[PBEsol, harmonic] CrV4CN4 [Amm2]: lowest optical phonon at Γ (negative if imaginary) by PBEsol = 160 cm⁻¹, highest phonon at Γ without the LO shift by PBEsol = 717 cm⁻¹, lowest phonon among the waves that double the cell (negative if imaginary) by PBEsol = 81 cm⁻¹, most imaginary phonon (negative, or 0 if there is none) by PBEsol = 0 cm⁻¹, top of the phonon spectrum by PBEsol = 735 cm⁻¹, mean phonon frequency by PBEsol = 485 cm⁻¹
[PBEsol, harmonic] Sr2Pd3Ag [P63/mmc]: lowest optical phonon at Γ (negative if imaginary) by PBEsol = 57 cm⁻¹, highest phonon at Γ without the LO shift by PBEsol = 196 cm⁻¹, lowest phonon among the waves that double the cell (negative if imaginary) by PBEsol = 30 cm⁻¹, most imaginary phonon (negative, or 0 if there is none) by PBEsol = 0 cm⁻¹, top of the phonon spectrum by PBEsol = 196 cm⁻¹, mean phonon frequency by PBEsol = 112 cm⁻¹
[PBEsol, harmonic] LaNiGe [P63/mmc, #194]: lowest optical phonon at Γ (negative if imaginary) by PBEsol = 75 cm⁻¹, highest phonon at Γ without the LO shift by PBEsol = 243 cm⁻¹, lowest phonon among the waves that double the cell (negative if imaginary) by PBEsol = 42 cm⁻¹, most imaginary phonon (negative, or 0 if there is none) by PBEsol = 0 cm⁻¹, top of the phonon spectrum by PBEsol = 246 cm⁻¹, mean phonon frequency by PBEsol = 131 cm⁻¹
[PBEsol, harmonic] NbBe2B2 [I4/mmm, #139]: lowest optical phonon at Γ (negative if imaginary) by PBEsol = 357 cm⁻¹, highest phonon at Γ without the LO shift by PBEsol = 828 cm⁻¹, lowest phonon among the waves that double the cell (negative if imaginary) by PBEsol = 155 cm⁻¹, most imaginary phonon (negative, or 0 if there is none) by PBEsol = 0 cm⁻¹, top of the phonon spectrum by PBEsol = 828 cm⁻¹, mean phonon frequency by PBEsol = 488 cm⁻¹
[PBEsol, harmonic] SrPtSb-type BaPtAs: lowest optical phonon at Γ (negative if imaginary) by PBEsol = 72 cm⁻¹, highest phonon at Γ without the LO shift by PBEsol = 201 cm⁻¹, lowest phonon among the waves that double the cell (negative if imaginary) by PBEsol = 49 cm⁻¹, most imaginary phonon (negative, or 0 if there is none) by PBEsol = 0 cm⁻¹, top of the phonon spectrum by PBEsol = 213 cm⁻¹, mean phonon frequency by PBEsol = 102 cm⁻¹
[PBEsol, harmonic] B2SO6 [Ibam, #72]: lowest optical phonon at Γ (negative if imaginary) by PBEsol = 54 cm⁻¹, highest phonon at Γ without the LO shift by PBEsol = 1301 cm⁻¹, lowest phonon among the waves that double the cell (negative if imaginary) by PBEsol = 84 cm⁻¹, most imaginary phonon (negative, or 0 if there is none) by PBEsol = 0 cm⁻¹, top of the phonon spectrum by PBEsol = 1441 cm⁻¹, mean phonon frequency by PBEsol = 622 cm⁻¹
[PBEsol, harmonic] LiHgBi [F-43m, #216]: lowest optical phonon at Γ (negative if imaginary) by PBEsol = 100 cm⁻¹, highest phonon at Γ without the LO shift by PBEsol = 183 cm⁻¹, lowest phonon among the waves that double the cell (negative if imaginary) by PBEsol = 22 cm⁻¹, most imaginary phonon (negative, or 0 if there is none) by PBEsol = 0 cm⁻¹, top of the phonon spectrum by PBEsol = 228 cm⁻¹, mean phonon frequency by PBEsol = 112 cm⁻¹
[PBEsol, harmonic] Li3YSb2 [P-3m1, #164], element: Sb: lowest optical phonon at Γ (negative if imaginary) by PBEsol = 95 cm⁻¹, highest phonon at Γ without the LO shift by PBEsol = 403 cm⁻¹, lowest phonon among the waves that double the cell (negative if imaginary) by PBEsol = 49 cm⁻¹, most imaginary phonon (negative, or 0 if there is none) by PBEsol = 0 cm⁻¹, top of the phonon spectrum by PBEsol = 415 cm⁻¹, mean phonon frequency by PBEsol = 210 cm⁻¹
[PBEsol, harmonic] Ti2SiC [P63/mmc, #194], element: Si: lowest optical phonon at Γ (negative if imaginary) by PBEsol = 122 cm⁻¹, highest phonon at Γ without the LO shift by PBEsol = 650 cm⁻¹, lowest phonon among the waves that double the cell (negative if imaginary) by PBEsol = 75 cm⁻¹, most imaginary phonon (negative, or 0 if there is none) by PBEsol = 0 cm⁻¹, top of the phonon spectrum by PBEsol = 692 cm⁻¹, mean phonon frequency by PBEsol = 363 cm⁻¹
[PBEsol, harmonic] KTa2O5 [I41/amd, #141]: lowest optical phonon at Γ (negative if imaginary) by PBEsol = -59 cm⁻¹, highest phonon at Γ without the LO shift by PBEsol = 707 cm⁻¹, lowest phonon among the waves that double the cell (negative if imaginary) by PBEsol = 6 cm⁻¹, most imaginary phonon (negative, or 0 if there is none) by PBEsol = -59 cm⁻¹, top of the phonon spectrum by PBEsol = 797 cm⁻¹
[PBEsol, harmonic] K3BC2N2 [I4/mmm, #139]: lowest optical phonon at Γ (negative if imaginary) by PBEsol = -67 cm⁻¹, highest phonon at Γ without the LO shift by PBEsol = 1860 cm⁻¹, lowest phonon among the waves that double the cell (negative if imaginary) by PBEsol = -58 cm⁻¹, most imaginary phonon (negative, or 0 if there is none) by PBEsol = -67 cm⁻¹, top of the phonon spectrum by PBEsol = 1960 cm⁻¹
[PBEsol, harmonic] Zr2Cu [I4/mcm, #140]: lowest optical phonon at Γ (negative if imaginary) by PBEsol = 34 cm⁻¹, highest phonon at Γ without the LO shift by PBEsol = 252 cm⁻¹, lowest phonon among the waves that double the cell (negative if imaginary) by PBEsol = 41 cm⁻¹, most imaginary phonon (negative, or 0 if there is none) by PBEsol = 0 cm⁻¹, top of the phonon spectrum by PBEsol = 252 cm⁻¹, mean phonon frequency by PBEsol = 138 cm⁻¹
[PBEsol, harmonic] B2 NiGa: lowest optical phonon at Γ (negative if imaginary) by PBEsol = 213 cm⁻¹, highest phonon at Γ without the LO shift by PBEsol = 213 cm⁻¹, lowest phonon among the waves that double the cell (negative if imaginary) by PBEsol = 76 cm⁻¹, most imaginary phonon (negative, or 0 if there is none) by PBEsol = 0 cm⁻¹, top of the phonon spectrum by PBEsol = 249 cm⁻¹, mean phonon frequency by PBEsol = 156 cm⁻¹
[PBEsol, harmonic] Li2Ti2CO2 [R-3m, #166]: lowest optical phonon at Γ (negative if imaginary) by PBEsol = 236 cm⁻¹, highest phonon at Γ without the LO shift by PBEsol = 700 cm⁻¹, lowest phonon among the waves that double the cell (negative if imaginary) by PBEsol = 88 cm⁻¹, most imaginary phonon (negative, or 0 if there is none) by PBEsol = 0 cm⁻¹, top of the phonon spectrum by PBEsol = 702 cm⁻¹, mean phonon frequency by PBEsol = 428 cm⁻¹
[PBEsol, harmonic] Heusler LaAu2In [Fm-3m], at: X: lowest optical phonon at Γ (negative if imaginary) by PBEsol = 60 cm⁻¹, highest phonon at Γ without the LO shift by PBEsol = 124 cm⁻¹, lowest phonon among the waves that double the cell (negative if imaginary) by PBEsol = -15 cm⁻¹, most imaginary phonon (negative, or 0 if there is none) by PBEsol = -15 cm⁻¹, top of the phonon spectrum by PBEsol = 135 cm⁻¹, lowest phonon at X (negative if imaginary) by PBEsol = -15 cm⁻¹
[PBEsol, harmonic] chalcopyrite LiInTe2: lowest optical phonon at Γ (negative if imaginary) by PBEsol = 39 cm⁻¹, highest phonon at Γ without the LO shift by PBEsol = 327 cm⁻¹, lowest phonon among the waves that double the cell (negative if imaginary) by PBEsol = 26 cm⁻¹, most imaginary phonon (negative, or 0 if there is none) by PBEsol = 0 cm⁻¹, highest phonon by PBEsol = 328 cm⁻¹, mean phonon frequency by PBEsol = 151 cm⁻¹
[PBEsol, harmonic] PbZrO3 [R3c, #161]: lowest optical phonon at Γ (negative if imaginary) by PBEsol = 57 cm⁻¹, highest phonon at Γ without the LO shift by PBEsol = 771 cm⁻¹, lowest phonon among the waves that double the cell (negative if imaginary) by PBEsol = 41 cm⁻¹, most imaginary phonon (negative, or 0 if there is none) by PBEsol = 0 cm⁻¹, top of the phonon spectrum by PBEsol = 771 cm⁻¹, mean phonon frequency by PBEsol = 269 cm⁻¹
[PBEsol, harmonic] Co2CrO6 [C2/m, #12]: lowest optical phonon at Γ (negative if imaginary) by PBEsol = 148 cm⁻¹, highest phonon at Γ without the LO shift by PBEsol = 732 cm⁻¹, lowest phonon among the waves that double the cell (negative if imaginary) by PBEsol = 71 cm⁻¹, most imaginary phonon (negative, or 0 if there is none) by PBEsol = 0 cm⁻¹, top of the phonon spectrum by PBEsol = 735 cm⁻¹, mean phonon frequency by PBEsol = 432 cm⁻¹
[PBEsol, harmonic] AgBiOSe [P4/nmm, #129]: lowest optical phonon at Γ (negative if imaginary) by PBEsol = 39 cm⁻¹, highest phonon at Γ without the LO shift by PBEsol = 397 cm⁻¹, lowest phonon among the waves that double the cell (negative if imaginary) by PBEsol = 20 cm⁻¹, most imaginary phonon (negative, or 0 if there is none) by PBEsol = 0 cm⁻¹, highest phonon by PBEsol = 467 cm⁻¹, mean phonon frequency by PBEsol = 159 cm⁻¹
[PBEsol, harmonic] rhombohedral BaTiO3 [R3m, #160]: lowest optical phonon at Γ (negative if imaginary) by PBEsol = 164 cm⁻¹, highest phonon at Γ without the LO shift by PBEsol = 517 cm⁻¹, lowest phonon among the waves that double the cell (negative if imaginary) by PBEsol = 101 cm⁻¹, most imaginary phonon (negative, or 0 if there is none) by PBEsol = 0 cm⁻¹, top of the phonon spectrum by PBEsol = 769 cm⁻¹, mean phonon frequency by PBEsol = 312 cm⁻¹; vs experiment: highest zone-centre phonon 522 cm⁻¹ (single crystal, Raman scattering)
[PBEsol, harmonic] Ta2AuBe2 [P4/mbm, #127], element: Au: lowest optical phonon at Γ (negative if imaginary) by PBEsol = 104 cm⁻¹, highest phonon at Γ without the LO shift by PBEsol = 632 cm⁻¹, lowest phonon among the waves that double the cell (negative if imaginary) by PBEsol = 79 cm⁻¹, most imaginary phonon (negative, or 0 if there is none) by PBEsol = 0 cm⁻¹, top of the phonon spectrum by PBEsol = 632 cm⁻¹, mean phonon frequency by PBEsol = 295 cm⁻¹
[PBEsol, harmonic] CaGa [Cmcm, #63]: lowest optical phonon at Γ (negative if imaginary) by PBEsol = 111 cm⁻¹, highest phonon at Γ without the LO shift by PBEsol = 216 cm⁻¹, lowest phonon among the waves that double the cell (negative if imaginary) by PBEsol = 43 cm⁻¹, most imaginary phonon (negative, or 0 if there is none) by PBEsol = 0 cm⁻¹, top of the phonon spectrum by PBEsol = 216 cm⁻¹, mean phonon frequency by PBEsol = 134 cm⁻¹
[PBEsol, harmonic] BaSmNi2O6 [P4/mmm, #123]: lowest optical phonon at Γ (negative if imaginary) by PBEsol = 23 cm⁻¹, highest phonon at Γ without the LO shift by PBEsol = 536 cm⁻¹, lowest phonon among the waves that double the cell (negative if imaginary) by PBEsol = -151 cm⁻¹, most imaginary phonon (negative, or 0 if there is none) by PBEsol = -151 cm⁻¹, top of the phonon spectrum by PBEsol = 626 cm⁻¹
[PBEsol, harmonic] half-Heusler ScAuSn, element: Au: lowest optical phonon at Γ (negative if imaginary) by PBEsol = 153 cm⁻¹, highest phonon at Γ without the LO shift by PBEsol = 207 cm⁻¹, lowest phonon among the waves that double the cell (negative if imaginary) by PBEsol = 64 cm⁻¹, most imaginary phonon (negative, or 0 if there is none) by PBEsol = 0 cm⁻¹, top of the phonon spectrum by PBEsol = 243 cm⁻¹, mean phonon frequency by PBEsol = 147 cm⁻¹
[PBEsol, harmonic] LuAuSn [F-43m], element: Au: lowest optical phonon at Γ (negative if imaginary) by PBEsol = 131 cm⁻¹, highest phonon at Γ without the LO shift by PBEsol = 143 cm⁻¹, lowest phonon among the waves that double the cell (negative if imaginary) by PBEsol = 57 cm⁻¹, most imaginary phonon (negative, or 0 if there is none) by PBEsol = 0 cm⁻¹, top of the phonon spectrum by PBEsol = 162 cm⁻¹, mean phonon frequency by PBEsol = 112 cm⁻¹
[PBEsol, harmonic] BaNdBi6 [Fm-3m, #225], element: Nd: lowest optical phonon at Γ (negative if imaginary) by PBEsol = 34 cm⁻¹, highest phonon at Γ without the LO shift by PBEsol = 122 cm⁻¹, lowest phonon among the waves that double the cell (negative if imaginary) by PBEsol = 21 cm⁻¹, most imaginary phonon (negative, or 0 if there is none) by PBEsol = 0 cm⁻¹, top of the phonon spectrum by PBEsol = 122 cm⁻¹, mean phonon frequency by PBEsol = 63 cm⁻¹
[PBEsol, harmonic] MgNi2Sb [Fm-3m, #225], element: Sb: lowest optical phonon at Γ (negative if imaginary) by PBEsol = 109 cm⁻¹, highest phonon at Γ without the LO shift by PBEsol = 284 cm⁻¹, lowest phonon among the waves that double the cell (negative if imaginary) by PBEsol = 45 cm⁻¹, most imaginary phonon (negative, or 0 if there is none) by PBEsol = 0 cm⁻¹, top of the phonon spectrum by PBEsol = 292 cm⁻¹, mean phonon frequency by PBEsol = 159 cm⁻¹
[PBEsol, harmonic] LaRhGe [I41md, #109]: lowest optical phonon at Γ (negative if imaginary) by PBEsol = 28 cm⁻¹, highest phonon at Γ without the LO shift by PBEsol = 262 cm⁻¹, lowest phonon among the waves that double the cell (negative if imaginary) by PBEsol = 22 cm⁻¹, most imaginary phonon (negative, or 0 if there is none) by PBEsol = 0 cm⁻¹, top of the phonon spectrum by PBEsol = 263 cm⁻¹, mean phonon frequency by PBEsol = 123 cm⁻¹
[PBEsol, harmonic] Cs2Rb3AgSb2 [R-3m, #166], element: Rb: lowest optical phonon at Γ (negative if imaginary) by PBEsol = 33 cm⁻¹, highest phonon at Γ without the LO shift by PBEsol = 182 cm⁻¹, lowest phonon among the waves that double the cell (negative if imaginary) by PBEsol = 13 cm⁻¹, most imaginary phonon (negative, or 0 if there is none) by PBEsol = 0 cm⁻¹, top of the phonon spectrum by PBEsol = 190 cm⁻¹, mean phonon frequency by PBEsol = 64 cm⁻¹
[PBEsol, harmonic] CaIn2Sn [P4/mmm, #123]: lowest optical phonon at Γ (negative if imaginary) by PBEsol = 70 cm⁻¹, highest phonon at Γ without the LO shift by PBEsol = 189 cm⁻¹, lowest phonon among the waves that double the cell (negative if imaginary) by PBEsol = -8 cm⁻¹, top of the phonon spectrum by PBEsol = 195 cm⁻¹
[PBEsol, harmonic] ScNiAl5 [P4/mmm, #123]: lowest optical phonon at Γ (negative if imaginary) by PBEsol = 176 cm⁻¹, highest phonon at Γ without the LO shift by PBEsol = 369 cm⁻¹, lowest phonon among the waves that double the cell (negative if imaginary) by PBEsol = 101 cm⁻¹, most imaginary phonon (negative, or 0 if there is none) by PBEsol = 0 cm⁻¹, top of the phonon spectrum by PBEsol = 387 cm⁻¹, mean phonon frequency by PBEsol = 247 cm⁻¹
[PBEsol, harmonic] ZrMoC2 [R-3m, #166]: lowest optical phonon at Γ (negative if imaginary) by PBEsol = 135 cm⁻¹, highest phonon at Γ without the LO shift by PBEsol = 675 cm⁻¹, lowest phonon among the waves that double the cell (negative if imaginary) by PBEsol = -90 cm⁻¹, most imaginary phonon (negative, or 0 if there is none) by PBEsol = -90 cm⁻¹, top of the phonon spectrum by PBEsol = 675 cm⁻¹